Computed values

We ran r2SCAN+U on fresnoite-type K2V3O8 and found that its ΔHf is -2.46 eV per atom.

When cubic scandia is calculated with HSE06, the ΔHf is -3.74 eV per atom. Measurements on it find a formation enthalpy of -1909 kJ/mol (cubic).

When Cu6Cd5PdAl6S18 [Cm] is calculated with r2SCANh, the ΔHf is -0.88 eV per atom.

When YHfOs4 [P63mc] (NSP calculation) is calculated with r2SCAN, the ΔHf is -0.35 eV per atom.

When NaBaZnAlSe4 [P4/nbm] is calculated with r2SCAN+rVV10, the ΔHf is -1.38 eV per atom.

We ran r2SCAN+rVV10 on marcasite lithium superoxide [Pnnm] and found that its ΔHf is -1.04 eV per atom.

When NaRhSi [P4/nmm] is calculated with r2SCAN, the ΔHf is -0.60 eV per atom.

When GaAlGe5O13 [P-1] is calculated with r2SCAN+rVV10, the ΔHf is -2.10 eV per atom.

When Hf3NiAs7 [Pnma] is calculated with r2SCAN, the ΔHf is -0.71 eV per atom.

When CaCu16In8B7Se31Br [P1] is calculated with r2SCANh, the ΔHf is -0.45 eV per atom.

We ran r2SCAN on ZrNi5 [P6/mmm] and found that its ΔHf is -0.27 eV per atom. When ZrNi5 (F-43m) is measured, the formation enthalpy is -210 kJ/mol.

When Y7Cu16TaO32 [C2] is calculated with r2SCANh, the ΔHf is -1.91 eV per atom.

When germanium telluride [P3m1] is calculated with rev-vdW-DF2, the ΔHf is -0.07 eV per atom. Measurements on GeTe (R3m) find a formation enthalpy of -33.5 kJ/mol.

When Sn2GeO6 [P321] is calculated with HSE06, the ΔHf is -1.68 eV per atom.

We ran r2SCAN+rVV10 on La23CmCu24Bi32 [I-4] and found that its ΔHf is -0.77 eV per atom.

We ran r2SCAN on Y2NH3 [Pn-3m] and found that its ΔHf is -0.97 eV per atom.

We ran r2SCAN+rVV10 on Ca6Cd2As2S5 [R-3m] and found that its ΔHf is -1.87 eV per atom.

We ran r2SCAN+rVV10 on LiPr2BN2Te2 [C2] and found that its ΔHf is -1.33 eV per atom.

We ran r2SCANh on Sr3Bi2Al2O3 [R32] and found that its ΔHf is -2.23 eV per atom.

We ran r2SCAN+rVV10 on NaLi5Mo2Te3Se4 [P312] and found that its ΔHf is -0.93 eV per atom.

We ran r2SCAN+rVV10 on FeHfTe [F-43m] and found that its ΔHf is -0.37 eV per atom.

When NbAl [Cmmm] is calculated with r2SCAN, the ΔHf is -0.35 eV per atom.

When MgVO2 [I41/amd] is calculated with r2SCAN+U, the ΔHf is -2.58 eV per atom.

When NaCu6O8 [Pmn21] is calculated with r2SCAN, the ΔHf is -0.79 eV per atom.